{"compound": "RbGaCrF4", "space_group": "Cm", "method": "r2SCAN+U", "atomic volume [Å³/atom]": 18.7}
{"compound": "SrNi3Ga2", "space_group": "P6/mmm", "method": "r²SCAN", "atomic volume [Å³/atom]": 15.6}
{"compound": "Mo2P2O7", "space_group": "C2/m", "method": "r2SCAN+U", "atomic volume [Å³/atom]": 13.7}
{"compound": "Fe2CoPt", "space_group": "Fm-3m", "method": "r2SCAN+rVV10", "atomic volume [Å³/atom]": 12.8}
{"compound": "Rb2Eu(CO3)2", "space_group": "R-3m", "method": "r²SCAN", "atomic volume [Å³/atom]": 15.8}
{"compound": "Li5YS4", "space_group": "R3m", "method": "r²SCAN", "atomic volume [Å³/atom]": 18.3}
{"compound": "BaPt3ZnAl4", "space_group": "Cmcm", "method": "GGA-PBEsol", "atomic volume [Å³/atom]": 18.9}
{"compound": "NaCuMnS2", "space_group": "P2/m", "method": "GGA-PBE", "atomic volume [Å³/atom]": 18.1}
{"compound": "YInN2", "space_group": "Pna2_1", "method": "r²SCAN", "atomic volume [Å³/atom]": 16.7}
{"compound": "NaBe4As3", "space_group": "P4/mmm", "method": "GGA-PBE", "atomic volume [Å³/atom]": 16.5}
{"compound": "K2PtAs2", "space_group": "Cmcm", "method": "HSEsol", "atomic volume [Å³/atom]": 27.5}
{"compound": "Ti9S10", "space_group": "P-6m2", "method": "GGA-PBE", "atomic volume [Å³/atom]": 16.0}
{"compound": "Cu3Mn4IrO12", "space_group": "R-3", "method": "r²SCAN", "atomic volume [Å³/atom]": 9.4}
{"compound": "AgPN2", "space_group": "I-4m2", "method": "r2SCAN+rVV10", "atomic volume [Å³/atom]": 11.6}
{"compound": "cubic KTO", "method": "HSE", "atomic volume [Å³/atom]": 12.7, "observed": "volume = 12.69 Å³/atom (298 K, diffraction)"}
{"compound": "BaAcCu2O5", "space_group": "P4/mmm", "method": "r²SCAN", "atomic volume [Å³/atom]": 13.9}
{"compound": "NaNi2FeO6", "space_group": "Cmcm", "method": "r²SCAN", "atomic volume [Å³/atom]": 11.7}
{"compound": "mercury telluride (HgTe)", "space_group": "Cmcm", "method": "r2SCAN+D4", "atomic volume [Å³/atom]": 28.8, "observed": "HgTe (F-43m): volume = 34.01 Å³/atom (diffraction)"}
{"compound": "K3Bi8", "space_group": "P-4m2", "method": "r²SCAN", "atomic volume [Å³/atom]": 38.3}
{"compound": "MnU2O6", "space_group": "P4_2/mnm", "method": "GGA-PBEsol", "atomic volume [Å³/atom]": 13.7}
{"compound": "PtI3Cl", "space_group": "Cc", "method": "r2SCAN+rVV10", "atomic volume [Å³/atom]": 33.3}
{"compound": "zinc-blende BeSe", "space_group": "F-43m", "method": "r2SCAN+rVV10", "atomic volume [Å³/atom]": 17.1}
{"compound": "YPt2Au", "space_group": "P4/mmm", "method": "r²SCAN", "atomic volume [Å³/atom]": 17.8}
{"compound": "potassium hexafluorotantalate (KTaF6)", "space_group": "R-3", "method": "HSE", "atomic volume [Å³/atom]": 16.7}
{"compound": "LuCuSe2", "space_group": "I-42d", "method": "r²SCAN", "atomic volume [Å³/atom]": 25.7}
{"compound": "NaLiTe", "space_group": "Pnma", "method": "r²SCAN", "atomic volume [Å³/atom]": 24.5, "observed": "volume = 25.07 Å³/atom (diffraction)"}
{"compound": "Hf5Mn3Ir2", "space_group": "R-3m", "method": "r²SCAN", "atomic volume [Å³/atom]": 16.3}
{"compound": "scheelite-type calcium molybdate", "method": "r2SCAN+U", "atomic volume [Å³/atom]": 12.9, "observed": "volume = 12.98 Å³/atom (diffraction)"}
{"compound": "Na2MgSnGe4", "space_group": "I-42d", "method": "r²SCAN", "atomic volume [Å³/atom]": 23.7}
{"compound": "LuZnON", "space_group": "P4/nmm", "method": "HSE", "atomic volume [Å³/atom]": 12.7}
{"compound": "lithium thiogallate (LiGaS2)", "space_group": "I-42d", "method": "r2SCAN+rVV10", "atomic volume [Å³/atom]": 19.7, "observed": "LiGaS2 (Pna21): volume = 19.90 Å³/atom (diffraction)"}
{"compound": "Zn2Ru5Se10S2", "space_group": "Pca2_1", "method": "r²SCAN", "atomic volume [Å³/atom]": 18.0}